First-principles data

| Compound | Symmetry | System | Functional | Remark | Calculated smallest direct gap [eV] | expt. |
|---|---|---|---|---|---|---|
| In<sub>2</sub>PSb | P-4m2 | - | r2SCAN | doubtful: the gap is so narrow that the bands may be crossed or inverted | 0.102 | - |
| Al<sub>2</sub>PAs | P3m1 | +1.5% (0001) biaxial strain, out-of-plane dimension fixed | MS2 | - | 2.633 | - |
| zirconium dioxide | P4<sub>2</sub>/nmc | under uniaxial strain of -2.25% in the [110] direction | GW (G0W0 from PBE) | - | 5.592 | ZrO2 (tetragonal, P42/nmc): smallest direct gap 5.87 eV (film, nanostructure, 5 nm layers in Al2O3 nanolaminate, Al2O3 absorption subtracted, optical transmission and reflection) |
| diamond cubic silicon | - | - | SCAN | - | 2.854 | smallest direct gap 3.4 eV (300 K) |
| In<sub>3</sub>GaAlN<sub>5</sub> | R3m | - | PBEsol | doubtful: the gap is so narrow that the bands may be crossed or inverted | 0.031 | - |
| sodium gallate | Pna2<sub>1</sub> | - | PBE0@PBE | - | 5.198 | - |
| K6BiSbO8 | P2 | - | PBE | - | 0.868 | - |
| CsRbSnCl<sub>6</sub> | F-43m | - | HSE06 | - | 3.914 | - |
| MgCdZnO<sub>3</sub> | P3m1 | -3% (0001) biaxial strain | LDA (VWN) | - | 1.085 | - |
| InGa<sub>2</sub>AlO<sub>6</sub> | Cm | pressurized to 12 GPa | PBEsol | - | 2.499 | - |
| strontium cerate | P3m1 | -1% (0001) biaxial strain | PBEsol0 | - | 4.379 | - |
| LaAgSeTe | P2<sub>1</sub>/c | at the lattice parameters of LaAgSTe | PBEsol+D3(BJ) | - | 0.539 | - |
| Ga6AlP2As5 | R3m | - | HSE06 | - | 1.707 | - |
| PbSnAs<sub>2</sub> | R3m | - | PBE+D3(BJ) | doubtful: the gap is so narrow that the bands may be crossed or inverted | 0.302 | - |
| HfZr2GeO8 | Amm2 | at 1.5 GPa | PBE0@PBE | - | 5.051 | - |
| InScO<sub>3</sub> | P6<sub>3</sub>/mmc | -0.75% (0001) biaxial strain | rev-vdW-DF2 | - | 2.515 | - |
| SiC4 | R3m | -1% biaxial strain in the (0001) plane | PBE | - | 2.420 | - |
| BiGaO3 | R-3c | - | revPBE | - | 2.526 | - |
| InGa<sub>2</sub>Al<sub>2</sub>P<sub>5</sub> | R3m | at the lattice parameters of InGa<sub>2</sub>Al<sub>2</sub>As<sub>5</sub> | PBEsol | - | 0.788 | - |
| InGaAlN<sub>3</sub> | Imm2 | - | LDA | - | 1.301 | - |
| RbKLa<sub>2</sub>Te<sub>4</sub> | C2/m | - | HSEsol | - | 2.372 | - |
| Si<sub>3</sub>H | - | freestanding sheet, +2% equibiaxial in-plane strain | HSE06 | - | 1.870 | - |
| wurtzite aluminum nitride | P6<sub>3</sub>mc | -1% (0001) biaxial strain | GW (G0W0 from LDA) | - | 5.886 | unstrained AlN (2H, P63mc): band gap 6.2 eV (direct) |
| Ga2O3 | R-3 | - | BLYP | - | 2.909 | Ga2O3 (β, C2/m): smallest direct gap 4.9 eV (ARPES) |
| barium indate | Pmm2 | - | PBEsol | - | 1.405 | Ba2In2O5 (Ima2): optical gap 2.94 eV (at an unstated temperature, by diffuse reflectance spectroscopy, on a polycrystal) |
| molybdenum trisulfide | - | freestanding sheet | PBE | doubtful: the cells may differ in a second way, such as a distortion that only some of them made, so their differences needn't come from the stated change | 1.321 | - |
| Ga2AlP3 | P3m1 | - | GW (G0W0 from LDA) | - | 2.508 | - |
| WMoO<sub>6</sub> | P2<sub>1</sub>/m | - | revTPSS | - | 2.033 | - |
| 1T-tin diselenide | - | under uniaxial strain of +1.5% in the [11-20] direction | HSE06 | - | 1.225 | unstrained SnSe2 (CdI2 type (C6), P-3m1): smallest direct gap 1.62 eV (direct transition, optical absorption) |
| Ba<sub>3</sub>SrHf<sub>2</sub>O<sub>8</sub> | Amm2 | - | HSE06@PBE | - | 5.300 | - |
| Li6S2HI | C2 | +1.5% biaxial strain in the (001) plane | PBE+D3(BJ) | - | 3.763 | - |
| Li<sub>2</sub>CdSiO<sub>4</sub> | C2/m | +2.4% (001) biaxial strain | BLYP | - | 2.730 | - |